Calculated properties

Ba2ZrSnO6 in P4/mmm, tetragonal | PBE0@PBE | calculated widest gap near the Fermi level 4.802 eV | calculated gap between filled and empty levels 4.802 eV [observed: BaZr0.5Sn0.5O3 (alloy, Pm-3m): band gap = 4.2 eV (UV-vis diffuse reflectance at room temperature)]
(11-20)-oriented MnTe surface in P63/mmc, hexagonal, d_slab = 8.1 Å | LDA | work function 4.64 eV [observed: MnTe (P63mc): work function = 4.2 eV (film, UPS)]
graphite (C) in P63/mmc, hexagonal | rVV10 | lattice constant a 2.470 Å | lattice constant c 6.763 Å [observed: a = 2.461, c = 6.703 Å (graphite)]
(10-10)-oriented Sc2AlN3 surface in P-3m1, trigonal, d_slab = 5.4 Å | PET-MAD-S 1.6 (machine-learned potential) | surface energy 2.91 J/m2